compound & symmetry & system & method & remark & result & experimental value \\
\hline
Al2NP & Pmc21 & - & PET-MAD-S 1.6 (machine-learned potential) & - & shear modulus (Hill average) 73.49 GPa; Young's modulus (Hill average) 186.1 GPa; Poisson's ratio (Hill average) 0.266; Vickers hardness (empirical estimate) 11.10 GPa; longitudinal speed of sound in a polycrystal 9.114 km/s; transverse speed of sound in a polycrystal 5.146 km/s & - \\
trigonal Ga$_4$Al$_2$PAs$_5$ & #156 & - & MACE-MPA-0 (machine-learned potential) & - & shear modulus (Hill average) 35.43 GPa; Young's modulus (Hill average) 92.07 GPa; elastic constant C11 125.2 GPa; elastic constant C12 57.77 GPa; elastic constant C13 41.20 GPa; elastic constant C33 158.0 GPa & - \\
monoclinic LaAu$_3$GeAl & #10 & - & PET-OMat-S (machine-learned potential) & - & shear modulus (Hill average) 30.10 GPa; Young's modulus (Hill average) 81.12 GPa; Poisson's ratio (Hill average) 0.347; longitudinal speed of sound in a polycrystal 3.402 km/s; transverse speed of sound in a polycrystal 1.645 km/s; elastic Debye temperature 200.7 K & - \\
trigonal InGaAlP$_3$ & #156 & - & GFN1-xTB (tight binding) & - & shear modulus (Hill average) 33.36 GPa; Young's modulus (Hill average) 86.45 GPa; elastic constant C11 119.9 GPa; elastic constant C12 48.14 GPa; elastic constant C13 41.36 GPa; elastic constant C33 134.0 GPa & - \\
R8 elemental silicon & - & - & SCC-DFTB (tight binding) & - & shear modulus (Hill average) 61.92 GPa; Young's modulus (Hill average) 154.0 GPa; energy relative to the diamond structure 227.1 meV/atom; Poisson's ratio (Hill average) 0.244; Vickers hardness (empirical estimate) 9.350 GPa & Si (Fd-3m): shear modulus = 68.9 GPa, Young's modulus = 165 GPa; Si (cubic, Fd-3m): Poisson's ratio = 0.28, Knoop hardness = 1150 kgf/mm² (298 K) \\
tetragonal thorium oxide selenide & #129 & - & DFT (PBEsol) & - & shear modulus (Hill average) 66.82 GPa; Young's modulus (Hill average) 171.3 GPa; elastic constant C11 228.8 GPa; elastic constant C12 89.71 GPa; elastic constant C13 96.39 GPa & - \\
cubic ordered Cd$_{0.25}$Zn$_{0.75}$O & #215 & - & MACE-MPA-0 (machine-learned potential) & - & shear modulus (Hill average) 32.87 GPa; Young's modulus (Hill average) 90.09 GPa; elastic constant C11 138.4 GPa; elastic constant C12 104.6 GPa; elastic constant C44 51.20 GPa; Poisson's ratio (Hill average) 0.370 & - \\
orthorhombic In$_3$PAs$_2$ & #21 & - & GFN1-xTB (tight binding) & - & shear modulus (Hill average) 16.71 GPa; Young's modulus (Hill average) 45.72 GPa; highest zone-centre vibration of the computed cell 331.3 cm⁻¹; energy relative to the C2221 order 0.188 meV/atom; Poisson's ratio (Hill average) 0.368; Vickers hardness (empirical estimate) 2.524 GPa & - \\
wurtzite InAs & P63mc & - & DFT (PBEsol) & - & shear modulus (Hill average) 25.57 GPa; Young's modulus (Hill average) 66.47 GPa; elastic constant C11 92.32 GPa; elastic constant C12 41.65 GPa; elastic constant C13 30.61 GPa; elastic constant C33 107.9 GPa & InAs (F-43m): shear modulus = 29.5 GPa (isotropic average of measured elastic constants), Young's modulus = 74 GPa \\
HfSnTe4 & Imma, no. 74 & - & MACE-MPA-0 (machine-learned potential) & - & shear modulus (Hill average) 7.50 GPa; Young's modulus (Hill average) 19.88 GPa; Poisson's ratio (Hill average) 0.325; longitudinal speed of sound in a polycrystal 2.112 km/s; transverse speed of sound in a polycrystal 1.076 km/s; elastic Debye temperature 110.3 K & - \\
monoclinic SnGeO$_3$ & #15 & - & MACE-MPA-0 (machine-learned potential) & - & shear modulus (Hill average) 30.61 GPa; Young's modulus (Hill average) 77.11 GPa; Poisson's ratio (Hill average) 0.260; longitudinal speed of sound in a polycrystal 4.291 km/s; transverse speed of sound in a polycrystal 2.446 km/s; elastic Debye temperature 324.4 K & - \\
tetragonal ordered Sn$_{0.5}$Ge$_{0.5}$Se & #123 & - & DFT (PBE) & doubtful & shear modulus (Hill average) 34.92 GPa; Young's modulus (Hill average) 85.88 GPa; elastic constant C11 98.32 GPa; elastic constant C12 50.16 GPa; elastic constant C13 10.15 GPa; elastic constant C33 138.8 GPa & - \\
orthorhombic Sr$_2$ZrGeO$_6$ & #38 & - & MACE-MPA-0 (machine-learned potential) & doubtful: the cell is unstable against strain in DFT & shear modulus (Hill average) 50.22 GPa; Young's modulus (Hill average) 129.4 GPa; Poisson's ratio (Hill average) 0.289; longitudinal speed of sound in a polycrystal 5.632 km/s; transverse speed of sound in a polycrystal 3.069 km/s; elastic Debye temperature 427.5 K & - \\
hcp elemental ruthenium & #194 & - & EAM (force field) & - & shear modulus (Hill average) 192.4 GPa; Young's modulus (Hill average) 506.5 GPa; elastic constant C11 681.6 GPa; elastic constant C12 325.0 GPa; elastic constant C13 335.1 GPa; elastic constant C33 792.3 GPa & shear modulus = 176 GPa, Young's modulus = 432 GPa (hcp), C11 = 576.3 GPa (hexagonal, single crystal, 293 K, ultrasonic), C12 = 188 GPa (hcp, 300 K), C13 = 167.4 GPa (hexagonal, single crystal, 293 K, ultrasonic), C33 = 624.2 GPa (hcp) \\
AlBNAs & R3m & - & PET-MAD-S 1.6 (machine-learned potential) & - & shear modulus (Hill average) 107.8 GPa; Young's modulus (Hill average) 258.6 GPa; elastic constant C11 319.6 GPa; elastic constant C12 56.95 GPa; elastic constant C13 48.75 GPa; elastic constant C33 345.6 GPa & - \\
trigonal CrMo$_5$N$_6$ & #164 & - & PET-OMat-S (machine-learned potential) & - & shear modulus (Hill average) 199.3 GPa; Young's modulus (Hill average) 494.0 GPa; elastic constant C11 477.3 GPa; elastic constant C12 165.4 GPa; elastic constant C13 231.4 GPa; elastic constant C33 714.2 GPa & - \\
O$_3$RuSb & No. 161 & - & SevenNet-l3i5 (machine-learned potential) & - & shear modulus (Hill average) 35.10 GPa; Young's modulus (Hill average) 97.09 GPa; elastic constant C11 214.9 GPa; elastic constant C12 174.8 GPa; elastic constant C13 102.7 GPa; elastic constant C33 139.4 GPa & - \\
Y3Sc2InN6 & P3m1 & - & PET-OMAD-S (machine-learned potential) & - & shear modulus (Hill average) 110.2 GPa; Young's modulus (Hill average) 272.8 GPa; elastic constant C11 332.6 GPa; elastic constant C12 100.4 GPa; elastic constant C13 90.96 GPa; elastic constant C33 332.5 GPa & - \\
rhombohedral graphite (carbon) & #166 & initial symmetry C2/m & rev-vdW-DF2 & - & shear modulus (Hill average) 115.8 GPa; Young's modulus (Hill average) 279.5 GPa; energy relative to the diamond structure -42.39 meV/atom; Poisson's ratio (Hill average) 0.207 & C (diamond, Fd-3m): shear modulus = 532.6 GPa (single crystal, GHz-ultrasonic interferometry), Young's modulus = 1000 GPa (type IIa), Poisson's ratio = 0.07 (indenter) \\
rhombohedral Zr$_3$Si$_3$N$_8$ & #146 & - & PET-OMat-S (machine-learned potential) & - & shear modulus (Hill average) 74.76 GPa; Young's modulus (Hill average) 191.7 GPa; elastic constant C11 213.8 GPa; elastic constant C12 85.48 GPa; elastic constant C13 101.9 GPa; elastic constant C33 350.5 GPa & - \\
monoclinic Fe$_3$Pt$_2$Pd$_3$Ag$_4$ & #10 & - & EAM (force field) & not the ground state & shear modulus (Hill average) 57.77 GPa; Young's modulus (Hill average) 155.9 GPa & - \\
Li2Ba2Mg2O5 & P-3m1 & - & rigid-ion Morse (force field) & - & shear modulus (Hill average) 32.99 GPa; Young's modulus (Hill average) 88.76 GPa; elastic constant C11 115.7 GPa; elastic constant C12 87.43 GPa; elastic constant C13 68.04 GPa; elastic constant C33 192.9 GPa & - \\
tetragonal BaGeO$_2$S & #123 & - & MACE-MPA-0 (machine-learned potential) & - & shear modulus (Hill average) 54.10 GPa; Young's modulus (Hill average) 136.8 GPa; elastic constant C11 150.8 GPa; elastic constant C12 107.8 GPa; elastic constant C13 45.38 GPa; elastic constant C33 175.3 GPa & - \\
trigonal elemental selenium & #152 & - & DFT-LDA & - & shear modulus (Hill average) 31.76 GPa; Young's modulus (Hill average) 79.73 GPa; elastic constant C11 77.10 GPa; elastic constant C12 21.96 GPa; elastic constant C13 50.76 GPa & shear modulus = 9 GPa, Young's modulus = 23.4 GPa (hexagonal, isotropic average of single-crystal elastic constants, ultrasonics), C11 = 18.7 GPa (hexagonal, single crystal, 300 K), C12 = 7.1 GPa (hexagonal, single crystal, 300 K), C13 = 20.2 GPa (at room temperature, on a single crystal) \\